DFT results

| Crystal | Symmetry | Case | Method | Remark | Result | measured |
|---|---|---|---|---|---|---|
| TlMgInCl6 | P312 | - | DD-r2SCANH | - | theoretical minimum direct energy gap 6.474 eV | - |
| Cu3Au-type Ni3Sn | - | +0.8% strain applied along the [001] axis | DFT-r2SCAN | - | DOS within ~0.2 eV of E_F 0.666 states/eV per atom; average Fermi velocity 1.502 10⁵ m/s; energy difference ΔE with respect to the unstrained lattice 0.422 meV atom⁻¹; uniaxial normal stress (compression negative) 1.391 GPa | - |
| SO2 | No. 4 | at 1.5 gigapascals | DFT (LDA) | doubtful: it relaxed to a cell whose proportions differ from the given one's by over 8% | cell volume per atom 13.8 Å³/atom | SO2 (Aea2) at ambient pressure: volume 18.45 Å³/atom (143 K, diffraction) |
| ZrNb3C4 | No. 139 | - | SevenNet-l3i5 (machine-learned potential) | - | cell volume per atom 11.8 Å³/atom | - |
| CGe2Si2 | Imm2 | - | DFT-PBEsol | - | bulk modulus K 107 GPa | - |
| BaRhIrSn2 | No. 119 | - | SG4 | - | elastic tensor component C33 100.4 GPa; elastic tensor component C44 46.90 GPa; Poisson's ratio (Hill) 0.278; longitudinal wave velocity of the polycrystalline aggregate 3.772 km s⁻¹; polycrystalline transverse sound velocity 2.091 km s⁻¹; Debye temperature (elastic) 243.0 K | - |
| IrCo2Al3 | No. 123 | - | PBEsol+SOC | - | total magnetic moment per atom 0.05 μB/atom | - |
| SrTa2O6 | No. 123 | - | MACE-MPA-0 (machine-learned potential) | - | formation energy per atom -3.18 eV per atom | - |